HfSi2O6 in C222, no. 21 | DFT (PBE) | calculated direct gap Eg,dir: 5.180 eV
La2O2Te in I4/mmm, no. 139, ε_biax = +2% in the (001) plane, all other strains zero | DFT (LDA) | calculated direct gap Eg,dir: 2.074 eV
Si2GeO6 in C222, no. 21, +1.2% equibiaxial strain in (100) | HSE06@PBE | calculated direct gap Eg,dir: 6.269 eV
cubic ZrO2 in Fm-3m, at 3 GPa | HSE06@PBE | calculated direct gap Eg,dir: 5.638 eV; vs measured: ZrO2 (monoclinic, P21/c) at ambient pressure: smallest direct gap = 5.3 eV (electron energy loss spectroscopy)
anatase TiO2, initial space group C2/c | hybrid DFT (HSE06) | calculated direct gap Eg,dir: 3.993 eV; vs measured: smallest direct gap = 3.5 eV (anatase)
Ge5Si9 in Cm, no. 8 | GFN1-xTB (tight binding) | calculated direct gap Eg,dir: 0.656 eV
GaB4N5 in R3m, no. 160 | DFT (r2SCAN) | calculated direct gap Eg,dir: 3.400 eV
Ge2NI, ultrathin sheet | HSE06@PBE | calculated direct gap Eg,dir: 1.518 eV
InBN2 in R3m, no. 160 | DFT (PBE) | calculated direct gap Eg,dir: 0.781 eV
ZrPCl in P3m1, no. 156 | DFT (LDA) | calculated direct gap Eg,dir: 1.836 eV
Zn2NBr, sheet, -1% biaxial strain in its plane | DFT (LDA) | calculated direct gap Eg,dir: 0.969 eV
ordered GaAl0.5In0.5S3 in Cm, no. 8 | DFT (PBE) | calculated direct gap Eg,dir: 1.119 eV
CsBiF4 in R-3m, no. 166 | HSE06@PBE | calculated direct gap Eg,dir: 6.099 eV
W2MoS5Se, ultrathin sheet, uniaxial strain of +1% parallel to the shortest primitive vector, no Poisson relaxation | GFN1-xTB (tight binding) | calculated direct gap Eg,dir: 1.635 eV
PbGeSiN4 in Pm, no. 6, constrained to the SnGeSiN4 lattice | HSE06@PBE | calculated direct gap Eg,dir: 1.834 eV
Ge5Si3 in P3m1, -0.8% uniaxial strain along [1-100] | DFT (LDA) | calculated direct gap Eg,dir: 0.199 eV
ordered AlP0.75As0.25 in Amm2, no. 38 | hybrid DFT (HSE06) | calculated direct gap Eg,dir: 2.160 eV
TlAlSSe in R3m, no. 160, +2.25% equibiaxial strain in (0001) | PBE0 (remark: doubtful: the step to a band edge, which was taken from another method's bands, may not hold here) | calculated direct gap Eg,dir: 2.550 eV
Mo2SeS3, sheet, +1.6% biaxial strain in its plane | DFT (r2SCAN) | calculated direct gap Eg,dir: 1.717 eV
NaScW2O8 in I-4, no. 82 | DFT (PBEsol) | calculated direct gap Eg,dir: 3.252 eV
wurtzite CdSe in P6_3mc, no. 186 | DFT (PBE) | calculated direct gap Eg,dir: 0.549 eV; vs measured: band gap = 1.7 eV (hexagonal)
BiNbC2 in R3m, no. 160, constrained to the BiVC2 lattice | PBE+D3(BJ) (remark: doubtful: the gap is so narrow that the bands may be crossed or inverted) | calculated direct gap Eg,dir: 0.710 eV
B1 LiH, ε_biax = +2% in the (001) plane, all other strains zero | GW (G0W0@PBE) | calculated direct gap Eg,dir: 4.832 eV
Mg3SeTe2 in Imm2, no. 44, ε_biax = +2.25% in the (010) plane, all other strains zero | DFT (LDA) | calculated direct gap Eg,dir: 2.031 eV
zinc-blende ZnS, -0.75% strain applied along the [111] axis | PBE+D3(BJ) | calculated direct gap Eg,dir: 2.151 eV; vs measured: unstrained ZnS (sphalerite, F-43m): band gap = 3.6 eV (at Γ)
ZrSiO4 in F-43m, no. 216 | GW (G0W0@PBE) | calculated direct gap Eg,dir: 7.005 eV
PbClI in F-43m | HSE06@PBE | calculated direct gap Eg,dir: 3.620 eV
Pb2SnTiO6 in P4/mmm | PBE0 | calculated direct gap Eg,dir: 4.142 eV
Mg4ZrSnO8 in P2/m, no. 10 | hybrid DFT (HSE06) | calculated direct gap Eg,dir: 5.239 eV
Si2CO6 in C2, no. 5 | DFT (r2SCAN) | calculated direct gap Eg,dir: 7.258 eV
GeSb2S2Te2 in Cm | DFT (PBEsol) (remark: doubtful: the gap is so narrow that the bands may be crossed or inverted) | calculated direct gap Eg,dir: 0.171 eV
CdZnO2 in P3m1 | AM05 (remark: doubtful: the gap is so narrow that the bands may be crossed or inverted) | calculated direct gap Eg,dir: 0.051 eV